According to optB86b-vdW, berndtite (tin(IV) sulfide) in #164 (biaxially strained by -1% in the (0001) plane) has an electron effective mass m* of 0.40 m₀. At the DFT-PBE level, B2 RuGa in #221 shows an electronic density of states near the Fermi level (within about 0.2 eV) of 0.887 states/eV per atom, an average band velocity magnitude at E_F of 4.811 10⁵ m/s, a Drude plasma energy ħω_p averaged over directions of 7.521 eV and a (ρλ)_avg over directions of 5.719 10⁻¹⁶ Ω m². According to DFT-PBEsol, zinc-blende indium(III) phosphide in #216 has a lattice parameter along the a axis of 5.873 Å, a theoretical density of 4.780 g/cm^3, an avg. NN distance r_NN of 2.543 Å and an average distance from In to its 4 nearest neighbors of 2.543 Å. When it is measured, a = 5.87 Å (cubic, single crystal) and the density is 4810 kg/m³ (zincblende, 298 K). At the DFT-PBEsol level, antiperovskite Ca₃NBi in #221 shows a shear modulus (VRH average) of 50.81 GPa, a Young's modulus E in the Hill approximation of 118.4 GPa, a C11 of 125.7 GPa, a C12 of 25.61 GPa and a C44 of 51.33 GPa. At the DFT-r2SCAN level, B32 lithium aluminide (pressure: 15 GPa) shows a volume per atom of 13.0 Å^3/atom. According to DFT-PBEsol, BaCdF₄ in #123 has an electron effective mass m* of 0.49 m₀. At the DFT-PBEsol level, 3C-elemental silver (pressure: 3 GPa) shows a C44 of 61.53 GPa, a Voigt-Reuss-Hill Poisson ratio ν_VRH of 0.367, a longitudinal wave velocity of the polycrystalline aggregate of 4.165 km/s, a polycrystalline shear wave velocity of 1.907 km/s and a θ_D from the mean sound velocity of 252.5 K. In the lab, Ag (Fm-3m) at ambient pressure shows a C44 of 46.12 GPa (single crystal, 293 K, adiabatic), a longitudinal speed of sound of 3690 m/s (polycrystal), a transverse speed of sound of 1610 m/s (298 K) and a Debye temperature of 215 K (representative value). In the lab, Ag (fcc, Fm-3m) at ambient pressure shows a Poisson's ratio of 0.367. At the DFT-PBEsol level, LaIrSi3 in I4mm (+2% biaxial strain in the (001) plane) shows a calculated energy band gap of 0.00 eV. Measurements on unstrained LaIrSi3 (I4mm) find a band gap of 0 eV (a metal, no gap). According to HSE06@PBE, antifluorite dipotassium sulfide has a calculated energy band gap of 3.29 eV. At the optB86b-vdW level, zinc-blende Si₀.₅Ge₀.₅ (pressure: 1 GPa) shows a volume per atom of 21.3 Å^3/atom. At the r2SCAN+rVV10 level, ZB gallium(III) arsenide shows a m_h* (harmonic average over directions) of 0.120 m₀. In experiments on it, the hole mass is 0.5 m_e (zinc blende). According to DFT-PBEsol, KLaS₂ (potassium lanthanum sulfide) in #166 (biaxially strained by +4.5% in the (0001) plane) has a calculated lowest direct bandgap of 2.853 eV. According to DFT-PBEsol, NaP₃ in #166 has a heat of formation of 0.31 eV atom⁻¹. According to HSE06@PBE, hexagonal InGaO₃ (+1.6% axial strain along [0001] at fixed cross-section) has a calculated energy band gap of 3.01 eV. Measurements on unstrained InGaO3 (β-Ga2O3 type, C2/m) find a band gap of 3.3 eV (approximate). At the DFT-PBEsol level, MgZn₂S₂Se in #119 shows a static relative permittivity of 8.6. At the PET-OMat-S (machine-learned potential) level, TaSiC₂ in #187 shows a volume per atom of 12.0 Å^3/atom. According to DFT (LDA), α-elemental gallium has an electronic density of states near the Fermi level (within about 0.2 eV) of 0.218 states/eV per atom and an average band velocity magnitude at E_F of 7.881 10⁵ m/s. At the DFT-PBE level, HgAl₂Se₄ in #82 (with the lattice vectors of HgAl₂S₄) shows a calculated energy band gap of 1.65 eV. At the HSE06@PBE level, hexagonal zinc telluride in #186 (pressure: 4.5 GPa) shows a calculated lowest direct bandgap of 2.499 eV. In experiments on ZnTe (P63mc), the band gap is 2.3 eV (nanostructure, micro-photoluminescence of single nanowires at room temperature). At the DFT-PBE level, antifluorite potassium monoxide in #225 shows a volume per atom of 22.4 Å^3/atom. Experimentally, K2O (Fm-3m) has a volume of 22.22 Å³/atom (diffraction). At the PET-OMAD-S (machine-learned potential) level, Hf₃Be in #194 shows a θ_D from the mean sound velocity of 217.3 K. At the DFT-PBEsol level, Pt₂Al₃ in #164 (pressure: 20 GPa) shows an electronic density of states near the Fermi level (within about 0.2 eV) of 0.164 states/eV per atom, a Drude plasma energy ħω_p averaged over directions of 5.698 eV, a Drude ħω_p (ab-plane component) of 6.215 eV, an ω_p ∥ c of 4.489 eV, a (ρλ)_avg over directions of 16.05 10⁻¹⁶ Ω m² and a resistivity–mean free path product in the basal plane of 13.46 10⁻¹⁶ Ω m². At the GW (G₀W₀@PBE) level, BN in F-43m (-4.5% biaxial strain in the (001) plane) shows a calculated energy band gap of 5.49 eV. Experimentally, unstrained BN (cubic, F-43m) has a band gap of 6.1 eV (single crystal, indirect, absorption onset, reflectance and transmittance). At the DFT-PBEsol level, HfZrSi₂O₈ in #119 shows a polycrystalline shear wave velocity of 4.277 km/s and a θ_D from the mean sound velocity of 643.2 K.